Calculated properties

Q: What does PET-OMat-S (machine-learned potential) give for Zr2VAl3 (R-3m, rhombohedral) (-1.2% [0001] uniaxial strain)?
A: The volume is 17.7 Å³/atom.

Q: What does hybrid DFT (HSE06) give for Hg5S4Te (I-4m2)?
A: The calculated band gap is 0.00 eV.

Q: What does PBEsol+D3(BJ) give for NaH2N (P-421m) (remark: without LO-TO splitting)?
A: The highest zone-center phonon frequency is 3202 cm-1.
Experimentally, NaH2N (Fddd) has a highest zone-centre phonon of 3258 cm⁻¹ (powder, 295 K, Raman spectroscopy).

Task: estimate the hybrid DFT (HSE06) result for YRhCuSi2 (I-4m2, tetragonal).
Answer: formation energy -0.90 eV/atom